Calculated properties

Stillinger-Weber (force field) gives Cd₃Hg₂Zn₂Te₇ (#160) (remark: without LO-TO splitting) a top optical phonon of 264 cm⁻¹.
N12 gives copper(I) tetracyanoborate (CuBC₄N₄) (#215) ((111) in-plane biaxial strain of +1.2%) (remark: without LO-TO splitting) a top optical phonon of 2361 cm⁻¹.
TM predicts that MnPd5 (P-62m) (remark: not the ground state) has a net moment of 0.9 μB per atom.
TM gives SrLaAgSeTe₂ (#63) a calculated band gap of 1.0 eV.
r²SCAN gives NiCu₃ (#139) a resistivity at 300 K of 2 μΩ cm. As measured, Cu0.75Ni0.25 (alloy, Fm-3m) has a resistivity of 30.6 μΩ cm (polycrystal, 293 K, annealed, nominal composition).
r²SCAN gives ordered Cd₀.₆Mg₀.₄S₀.₈Se₀.₂ (#160) a mean electron mass of 0.20 electron masses.
MACE-MPA-0+D3(BJ) (machine-learned potential) predicts that SrCaSb (I4/mmm) (at 4 GPa) (remark: without LO-TO splitting) has a top optical phonon of 235 cm⁻¹.
r²SCAN predicts that ordered BeMgSe₁.₅Te₀.₅ (#160) (-2% strain applied along the [1-100] axis) has an energy relative to the unstrained cell of 1.960 meV/atom and a uniaxial stress, positive in tension of -1.368 GPa.
r²SCAN predicts that RbKNaTaSe4 (I-4) has a mean electron mass of 1.16 electron masses.
MACE-MPA-0 (machine-learned potential) gives Zr₄AuAg (#123) a bulk modulus of 112 GPa.
HISS gives YFeB₂O₆ (#148) (remark: not the ground state; without LO-TO splitting) a top optical phonon of 1291 cm⁻¹.
r²SCAN gives CaZr₂TeO₈ (#65) ((001) in-plane biaxial strain of -1.5%) an energy relative to the unstrained cell of 5.926 meV/atom and a mean in-plane stress, positive in tension of -5.011 GPa.
r²SCAN predicts that In3AlAs2P2 (Fmm2) has a volume of 26 Å³ per atom.
HISS gives PtSnSeS₂ (#12) ((010) in-plane biaxial strain of -0.75%) a calculated band gap of 2.3 eV.
LDA predicts that NbCo₂Cu (#225) has a volume of 12 Å³ per atom.
HSE06+D3(BJ) predicts that silicon phosphide (SiP) (#164) has a calculated smallest direct gap of 2.673 eV. Measurements on SiP (Cmc21) find a band gap of 1.71 eV.
GGA-PBEsol gives AgIn₂Sn₂ (#42) a density of states within about 0.4 eV of the Fermi level of 0.444 states/eV per atom.
HSE predicts that MoV₃C₄ (#25) has a calculated band gap of 0.0 eV.
PET-MAD-S 1.6 (machine-learned potential) gives ordered PbS₀.₂Se₀.₄Te₀.₄ (#160) (remark: without LO-TO splitting) a top optical phonon of 207 cm⁻¹.
MACE-MPA-0 (machine-learned potential) gives Ba₄Zn₂Bi₃P (#8) a shear modulus (Hill average) of 14.05 GPa, a Young's modulus (Hill average) of 36.70 GPa, a Poisson's ratio (Hill average) of 0.306, a longitudinal speed of sound in a polycrystal of 2.856 km/s, a transverse speed of sound in a polycrystal of 1.511 km/s and an elastic Debye temperature of 152.2 K.
HSE gives PdNiAgSn (#119) (remark: doubtful: it includes the strain energy of another functional's geometry) an energy of formation of -0.3 eV per atom.
M05 gives Ba₂HgO₂Cl₂ (#12) a calculated smallest direct gap of 6.653 eV.
MACE-MPA-0 (machine-learned potential) predicts that AgCu₂ (#194) has an elastic constant C44 of 32.32 GPa, a Poisson's ratio (Hill average) of 0.348, a longitudinal speed of sound in a polycrystal of 4.186 km/s, a transverse speed of sound in a polycrystal of 2.021 km/s and an elastic Debye temperature of 278.9 K.
GGA-PBEsol predicts that Pd₂ZnAl (#123) (fixed Pd₂AuAl cell) has a density of states within about 0.2 eV of the Fermi level of 0.405 states/eV per atom, a mean Fermi velocity of 6.949 10⁵ m/s, a Drude plasma energy (mean over directions) of 6.841 eV, a Drude plasma energy (in the basal plane) of 5.835 eV, a Drude plasma energy (along c) of 8.504 eV and a resistivity times mean free path, ρλ (mean over directions) of 9.820 10⁻¹⁶ Ω m².